r2SCAN+rVV10 gives AcPaO4 [R-3m] an atomic volume of 14.8 Å³/atom. As measured, Ca2SiO4 (P21/c) has a volume of 14.02 Å³/atom (298 K, diffraction). r2SCAN predicts that dicalcium silicate (Ca2SiO4) [P21/c] has an atomic volume of 12.3 Å³/atom. Experimentally, Ba5Si3 (P4/ncc) has a formation enthalpy of -339 kJ/mol (give or take 0.054, by Knudsen effusion). PBE gives Ba5Si3 [I4/mcm] a heat of formation of -0.35 eV atom⁻¹. diode avalanche simulation with ionisation coefficients from HSE06-matched PBE bands and PBE phonons gives 0.68 µm of AlInP2, doped to 1e15 cm⁻³ a BV of 47.6 V.